Calculated properties

TiIr3O8 (Cmmm), +1% uniaxial strain along [001] by DFT-PBEsol → average volume per atom 10.6 Å³/atom
Zn2AsI (P-6m2), at 0.5 GPa by rVV10 → average volume per atom 23.5 Å³/atom
L12 TiPd3 by DFT-r2SCAN → average volume per atom 14.9 Å³/atom [experimental value: volume 13.94 Å³/atom (diffraction)]
Pt3Ni5Ge2Si2 (P3m1) by DFT-r2SCAN → average volume per atom 13.2 Å³/atom
TaV3O8 (Cmmm), +0.8% biaxial strain in the (100) plane by PET-OMat-S (machine-learned potential) → average volume per atom 11.0 Å³/atom
LaYRh6Al4 (P6/mmm) by PET-OMat-S (machine-learned potential) → average volume per atom 17.4 Å³/atom
SnGe3Se2S2 (Pm), +3% biaxial strain in the (001) plane by rev-vdW-DF2 → average volume per atom 24.2 Å³/atom
RbK2GdS3 (P2_13) by PBE+U → average volume per atom 30.1 Å³/atom
Sc2Fe2N3Cl3 (P-6m2) by SevenNet-l3i5 (machine-learned potential) (remark: not the ground state) → average volume per atom 14.7 Å³/atom
BaSc2ZrS4 (C2/m), +1.5% biaxial strain in the (001) plane by DFT-PBE → average volume per atom 22.8 Å³/atom
PbSnO2S (I4mm) by DFT-PBEsol → average volume per atom 16.7 Å³/atom
CuGaW2O8 (P2) by DFT-PBE → average volume per atom 11.1 Å³/atom
Mg2SSe (P4/mmm), +1.5% uniaxial strain along [110] by DFT-r2SCAN → average volume per atom 19.1 Å³/atom
NiSi2 (nickel disilicide) (Fm-3m), -2.4% biaxial strain in the (110) plane by DFT (LDA) → average volume per atom 12.5 Å³/atom [experimental value: unstrained NiSi2 (Fm-3m): volume 13.17 Å³/atom (diffraction)]
Ni15Al4Sb (P4/mmm) by DFT-PBE → average volume per atom 11.6 Å³/atom
KLaTi2O6 (P4/mmm), started as Amm2 by DFT-PBEsol → average volume per atom 11.8 Å³/atom
Hf3GeO8 (Cmmm) by DFT-PBEsol → average volume per atom 11.7 Å³/atom
Pt3NiGe2Si2 (Pm), +3% biaxial strain in the (001) plane by PET-OMat-S (machine-learned potential) → average volume per atom 15.7 Å³/atom
GeSi4 (R-3m) by GFN1-xTB (tight binding) → average volume per atom 22.4 Å³/atom
LaBiFe2O6 (R3), -4.5% biaxial strain in the (11-20) plane by DFT-PBE → average volume per atom 11.9 Å³/atom
yellow-phase cesium lead iodide by MACE-MPA-0+D3(BJ) (machine-learned potential) → average volume per atom 44.7 Å³/atom [experimental value: volume 44.51 Å³/atom (295 K, diffraction)]
Ga2PAs (P3m1) by DFT-PBE → average volume per atom 22.2 Å³/atom
stannite-type Cu2CoSiS4, -0.8% biaxial strain in the (001) plane by DFT-PBEsol → average volume per atom 16.7 Å³/atom [experimental value: unstrained Cu2CoSiS4 (I-42m): volume 17.87 Å³/atom (diffraction)]
Si6C5Ge (Cm), +1.2% biaxial strain in the (001) plane by DFT-PBE → average volume per atom 12.2 Å³/atom
Na2Pd3Ni3Ge4 (P6/mmm), +0.5% uniaxial strain along [0001] by DFT-PBE → average volume per atom 16.8 Å³/atom
Mo6AlSi (Pm-3) by SevenNet-l3i5 (machine-learned potential) → average volume per atom 15.1 Å³/atom
trigonal tellurium (P3_121) by PET-OMAD-S (machine-learned potential) → average volume per atom 31.8 Å³/atom [experimental value: volume 34.00 Å³/atom (diffraction)]
Ca2TiGeN4 (I-4), -3% biaxial strain in the (001) plane by DFT-PBE → average volume per atom 14.5 Å³/atom
Zn3S2Se (Cm), Imm2 order by DFT (LDA) → average volume per atom 19.6 Å³/atom
Ca3Ga (Fm-3m) by SevenNet-l3i5 (machine-learned potential) → average volume per atom 30.0 Å³/atom
stannite Cu2HgGeS4 (I-42m), +1.5% uniaxial strain along [110] by DFT-PBEsol → average volume per atom 19.6 Å³/atom [experimental value: unstrained Cu2HgGeS4 (I-42m): volume 19.84 Å³/atom (diffraction)]
MgZnO2 (R-3m), -0.5% biaxial strain in the (0001) plane by rigid-ion Morse (force field) → average volume per atom 9.2 Å³/atom